First-principles data

scandium gallium nitride Sc5Ga3N8 (Immm, #71); r2SCAN; atomic volume: 11 Å^3/atom
C1 Ge1 Si6 (P3m1, #156); GFN1-xTB (tight binding); atomic volume: 20 Å^3/atom
yttrium titanium germanide YTiGe (P4/nmm, #129); WC; atomic volume: 20 Å^3/atom; vs lab value: volume 20.85 Å³/atom (diffraction)
Cd3 Se2 Te2 Zn1 (Cmm2, #35); PET-OMat-S (machine-learned potential); atomic volume: 31 Å^3/atom
sodium barium sulfide Na2BaS2 (I4/mmm, #139); HSE06; atomic volume: 25 Å^3/atom
cesium sodium bismuth fluoride CsNa2BiF6 (R3, #146); PET-MAD-S 1.6 (machine-learned potential); atomic volume: 17 Å^3/atom
niobium vanadium sulfide NbV2S6 (R-3, #148); rVV10; atomic volume: 19 Å^3/atom
Pt3 Se4 Te2 (C2/m, #12); r2SCAN+D3(BJ); atomic volume: 22 Å^3/atom
calcium palladium gallium germanide CaPdGa2Ge (I4mm, #107); PBEsol; atomic volume: 19 Å^3/atom
magnesium zirconium nitride MgZrN2 (R-3m, #166); LDA; atomic volume: 11 Å^3/atom
Zr-Pt-Ag-Au compound Zr8Pt2AgAu (I4/mmm, #139), biaxially strained by -0.8% in the (100) plane; EAM (force field); atomic volume: 21 Å^3/atom
Al2 Ga1 N2 P1 (I-4m2, #119); LDA; atomic volume: 13 Å^3/atom
Al3 Ga3 P2 Sb4 (P3m1, #156), +1.5% strain applied along the [11-20] axis; r2SCAN; atomic volume: 26 Å^3/atom
Ba2 Ge1 O6 Sn1 (P21, #4); MACE-MPA-0 (machine-learned potential); atomic volume: 18 Å^3/atom
inverse Heusler Mn2RuSn (F-43m), -1.5% biaxial strain in the (111) plane; HISS; atomic volume: 16 Å^3/atom
Hf-Sc-In compound Hf3Sc5In (Imm2, #44); r2SCAN; atomic volume: 23 Å^3/atom
Al5 In1 P3 Sb3 (P3m1, #156); PBEsol; atomic volume: 25 Å^3/atom
Y-Rh-Al-Ga compound YRh2AlGa (Fmm2, #42); vdW-DF2; atomic volume: 19 Å^3/atom
Pt6CdAg3 (Pm); PBEsol; atomic volume: 16 Å^3/atom
Ti-Ag-Al compound TiAg2Al3 (Pm, #6); PBEsol; atomic volume: 16 Å^3/atom
iridium tin telluride IrSnTe (P21/c, #14), biaxially strained by -3% in the (001) plane; PET-OMat-S (machine-learned potential); atomic volume: 22 Å^3/atom
AuNiSb2 (P-3m1); r2SCAN; atomic volume: 20 Å^3/atom
cadmium mercury manganese sulfide CdHg2MnS4 (Cm, #8); r2SCAN (remark: not the ground state); atomic volume: 25 Å^3/atom
hafnium zirconium sulfide HfZrS4 (P-3m1, #164); r2SCAN+rVV10; atomic volume: 23 Å^3/atom